BeAlSiO4(OH) (P21/c): theory against experiment

Formation energy
- experiment: -2533 kJ/mol, or -2.9169 eV/atom (formation enthalpy, euclase, 298 K)
- calculated, LDA: -2.918 eV/atom
- calculated, revPBE+D3: -2.49 eV/atom
- calculated, r2SCAN+rVV10: -2.835 eV/atom
- calculated, PBE+D3: -2.595 eV/atom
- calculated, rVV10: -2.701 eV/atom
- calculated, r2SCAN: -2.789 eV/atom
- calculated, r2SCANh: -2.816 eV/atom
- calculated, PBE0: -2.686 eV/atom
- calculated, vdW-DF2: -2.789 eV/atom
- calculated, PBE: -2.544 eV/atom
- calculated, HSE06: -2.678 eV/atom
- calculated, PBEsol: -2.639 eV/atom
- calculated, optB88-vdW: -2.787 eV/atom
- calculated, HSEsol: -2.767 eV/atom

Bulk modulus
- experiment: 159 GPa (euclase, single crystal, isothermal, pressure derivative assumed 4, static compression)
- calculated, r2SCAN+D3: 159 GPa
- calculated, PBE: 143 GPa
- calculated, r2SCAN: 158 GPa
- calculated, PET-OMat, Reuss's bound at 300 K, on a structure that the potential relaxed and DFT didn't: 137 GPa
- calculated, PBEsol: 147 GPa
- calculated, PBE0: 157 GPa
- calculated, r2SCAN+rVV10: 159 GPa
- calculated, PBEsol, Reuss's bound at 300 K, on the crystal relaxed again in that: 142 GPa
- calculated, B3LYP: 154 GPa
- calculated, rVV10: 145 GPa
- calculated, LDA: 156 GPa
- calculated, vdW-DF-cx: 145 GPa
- calculated, r2SCAN+D4: 159 GPa
- calculated, HSE06: 157 GPa

Density
- experiment: 3.1 g/cm³ (euclase, specific gravity)
- calculated, r2SCAN: 3.09 g/cm³
- calculated, r2SCAN+rVV10: 3.11 g/cm³

Static dielectric constant
- experiment: 6.64 (a mean over directions, by parallel-plate capacitance, on a single crystal)
- calculated, HSEsol: 6.44
- calculated, HSE06: 6.49
- calculated, PBEsol: 6.85
- calculated, HSE06+D3: 6.4
- calculated, PBE+D3: 6.85
- calculated, r2SCAN: 6.52
- calculated, PBE0: 6.5
- calculated, revPBE: 7.07
- calculated, revPBE+D3: 6.82
- calculated, r2SCAN0: 6.28
- calculated, PBE: 6.96
- calculated, BLYP: 7.06
- calculated, B3LYP: 6.63
- calculated, LDA: 6.74

Volume
- experiment: 8.67 Å³/atom (diffraction)
- calculated, vdW-DF3-opt2: 8.76 Å³/atom
- calculated, r2SCAN+rVV10: 8.6 Å³/atom
- calculated, LDA: 8.44 Å³/atom
- calculated, PBE0: 8.67 Å³/atom
- calculated, r2SCAN: 8.67 Å³/atom
- calculated, revPBE+D3: 8.72 Å³/atom
- calculated, optB88-vdW: 8.82 Å³/atom
- calculated, PBEsol: 8.71 Å³/atom
- calculated, rVV10: 8.94 Å³/atom
- calculated, B3LYP: 8.83 Å³/atom
- calculated, r2SCAN+D4: 8.59 Å³/atom
- calculated, HSE06: 8.67 Å³/atom
- calculated, revPBE: 9.13 Å³/atom
- calculated, PBE: 8.94 Å³/atom